Calculated properties

formula & symmetry & case & theory & remark & result & experiment \\
\hline
CrTaO4 & Cmmm & - & GGA-PBEsol & - & average DOS within approximately ±0.2 eV of the Fermi level 0.125 states/eV per atom; spin polarisation near the Fermi level 96.54 %; largest atomic spin magnetic moment 2.740 μB & - \\
manganese bismuth chloride Mn$_{2}$BiCl & P$\bar{6}$m2, hexagonal & - & GGA-PBE & - & E$_{f}$ 0.2 eV atom⁻¹ & - \\
lithium manganese oxide LiMnO$_{2}$ & P$\bar{1}$, triclinic & - & GGA-PBEsol & - & net spin moment 0.0 μ_B/atom & - \\
RuIr3Ni2 & P3m1 & - & r²SCAN & - & average DOS within approximately ±0.2 eV of the Fermi level 1.177 states/eV per atom & - \\
TiNF & F$\bar{4}$3m, cubic & - & GGA-PBE & - & calculated direct band gap 2.333 eV & - \\
yttrium silver boride YAg$_{3}$B & Pm$\bar{3}$m, cubic & - & r²SCAN & - & density 7.899 g/cm3; ⟨d$_{NN}$⟩ 2.417 Å; unit-cell edge length a 4.465 Å; average Ag-site bond length (2 nearest neighbors) 2.232 Å & - \\
Nb$_{4}$SSe$_{7}$ & P3m1, trigonal & - & GFN1-xTB (tight binding) & - & calculated band gap 0.0 eV & - \\
W2Mo2Se7Te & Pm & - & GFN1-xTB (tight binding) & doubtful: it relaxed to a cell whose proportions differ from the given one's by over 8% & compression modulus 55 GPa & - \\
rock salt NaF & Fm$\bar{3}$m, cubic & - & GGA-PBE & - & unit-cell edge length a 4.696 Å; density 2.692 g/cm3; ⟨d$_{NN}$⟩ 2.348 Å; minimum first-shell coordination distance d$_{min}$ of Na 2.348 Å; maximum first-shell Na–neighbour separation r$_{max}$ 2.348 Å & a = 4.62 Å (298 K, x-ray diffraction), density 2.78 g/cm³ (villiaumite) \\
chalcopyrite InLiS$_{2}$ & I$\bar{4}$2d, tetragonal & - & r²SCAN+D3(BJ) & - & G$_{VRH}$ 17.63 GPa; VRH Young's modulus 46.48 GPa; C11 53.03 GPa; C12 33.56 GPa; C13 38.25 GPa & - \\
iridium platinum silicide IrPt$_{3}$Si$_{4}$ & I4mm, tetragonal & - & GGA-PBE & - & density 12.68 g/cm3; ⟨d$_{NN}$⟩ 2.432 Å; unit-cell edge length a 4.814 Å; lattice parameter c 10.06 Å; average Ir-site bond length (6 nearest neighbors) 2.509 Å & - \\
Cr & Im$\bar{3}$m, cubic & - & GGA-PBE & doubtful & average DOS within approximately ±0.2 eV of the Fermi level 0.706 states/eV per atom; average electron speed at the Fermi level 5.215 10⁵ m/s; G$_{VRH}$ 133.8 GPa; VRH Young's modulus 342.9 GPa; C11 509.6 GPa; C12 137.4 GPa & shear modulus 117 GPa (bcc), Young's modulus 279.1 GPa (isotropic), C11 339.8 GPa (bcc, 298 K), C12 67.8 GPa (single crystal, 300 K) \\
indium aluminum oxide InAlO$_{3}$ & P6$_{3}$/mmc, hexagonal & - & GGA-PBEsol & without LO-TO splitting & highest Γ-point phonon frequency 763 cm⁻¹ & - \\
Co2Cu & I4/mcm & at 6 GPa & GGA-PBE & - & unit-cell edge length a 5.535 Å; lattice parameter c 4.507 Å; density 8.728 g/cm3; ⟨d$_{NN}$⟩ 2.231 Å; minimum first-shell coordination distance d$_{min}$ of Co 2.219 Å; maximum first-shell Co–neighbour separation r$_{max}$ 2.412 Å & - \\
Sn$_{6}$O$_{5}$Se & Amm2, orthorhombic & - & rev-vdW-DF2 & - & m$_{h}$* (harmonic average over directions) 0.358 mₑ & - \\
rock salt KI & - & -1.5% axial strain in the [110] direction & PET-MAD-S 1.6 (machine-learned potential) & - & strain energy per atom 0.415 meV atom⁻¹; stress along the uniaxial loading direction (positive for tension) -0.203 GPa & - \\
magnesium cadmium selenide MgCdSe$_{2}$ & P3m1, trigonal & - & PET-OMat-S (machine-learned potential) & - & average volume per atom 28 Å3/atom & - \\
SnSiO$_{4}$ & P2, monoclinic & - & PBE+D3(BJ) & - & average volume per atom 14 Å3/atom & - \\
intermetallic Ru$_{5}$Ni & P$\bar{6}$m2, hexagonal & - & GGA-PBEsol & - & average DOS within approximately ±0.2 eV of the Fermi level 0.956 states/eV per atom & - \\
Ta2CS & R-3m & - & PET-OMAD-S (machine-learned potential) & without LO-TO splitting & highest Γ-point phonon frequency 694 cm⁻¹ & - \\
wurtzite CdSe & - & uniaxially strained by +1% along [0001], zero transverse strain & Stillinger-Weber (force field) & - & frequency of the lowest Γ-point optical mode (negative values denote imaginary frequencies) 73.40 cm⁻¹ & - \\
barium zirconium tin oxide Ba$_{2}$ZrSnO$_{6}$ & P4/mmm, tetragonal & +2.4% biaxial strain in (001), no Poisson relaxation & GGA-PBE & doubtful & m$_{h}$* (harmonic average over directions) 1.359 mₑ; strain energy per atom 17.00 meV atom⁻¹ & - \\
Ge2Bi2Te5 & Cm & -2% uniaxial strain along [010] & GGA-PBEsol & - & calculated direct band gap 0.424 eV & - \\
HfSi$_{5}$N$_{8}$ & Pm, monoclinic & - & GFN1-xTB (tight binding) & - & m$_{h}$* (harmonic average over directions) 2.362 mₑ; G$_{VRH}$ 54.59 GPa; VRH Young's modulus 147.3 GPa; ν$_{H}$ 0.349; longitudinal wave velocity of the polycrystalline aggregate 7.449 km/s & - \\
molybdenum chromium carbide MoCrC$_{2}$ & P6$_{3}$/mmc, hexagonal & (0001)-plane biaxial strain: -3% & r²SCAN & - & calculated band gap 0.0 eV & - \\
rubidium lithium niobium oxide RbLiNb$_{2}$O$_{6}$ & R32, rhombohedral & - & r²SCAN & - & calculated band gap 2.1 eV & - \\
palladium oxide PdO & Fm$\bar{3}$m, cubic & - & GGA-PBE & - & average DOS within approximately ±0.2 eV of the Fermi level 0.662 states/eV per atom; average electron speed at the Fermi level 6.290 10⁵ m/s & - \\
Sc3PbC & Pm-3m & - & GGA-PBE & - & average DOS within approximately ±0.2 eV of the Fermi level 0.526 states/eV per atom; G$_{VRH}$ 76.41 GPa; VRH Young's modulus 181.5 GPa; C11 209.1 GPa; C12 40.83 GPa; C44 71.66 GPa & - \\
HgPtSb & P4/nmm & at 1.5 GPa & GGA-PBE & doubtful & average DOS within approximately ±0.2 eV of the Fermi level 0.466 states/eV per atom & - \\
rhombohedral Sn$_{2}$K$_{2}$O$_{3}$ & - & - & SevenNet-0 (machine-learned potential) & - & E$_{f}$ -1.5 eV atom⁻¹ & - \\
molybdenum vanadium sulfide MoVS$_{4}$ & P$\bar{3}$m1, trigonal & - & PBE+D3(BJ) & - & unit-cell edge length a 3.143 Å; lattice parameter c 23.64 Å; density 4.519 g/cm3; ⟨d$_{NN}$⟩ 2.369 Å; minimum first-shell coordination distance d$_{min}$ of V 2.339 Å; maximum first-shell V–neighbour separation r$_{max}$ 2.344 Å & - \\
WMo3O12 & Pm & -0.75% uniaxial strain along [100] & vdW-DF-cx & - & electron effective mass 0.83 mₑ & - \\